Computed values

| formula | symmetry | case | method | V/N [Å^3/atom] | experimental value |
|---|---|---|---|---|---|
| V5CN4 | R-3m | - | r2SCAN | 9 | - |
| GeO2 | No. 46 | - | PET-OMAD-S+D3(BJ) (machine-learned potential) | 19 | GeO2 (P42/mnm): volume 9.26 Å³/atom (diffraction) |
| LaZnSbS | P4/nmm | - | PBE | 26 | - |
| Al3InN4 | R-3m | at 20 GPa | PET-OMat-S (machine-learned potential) | 9 | - |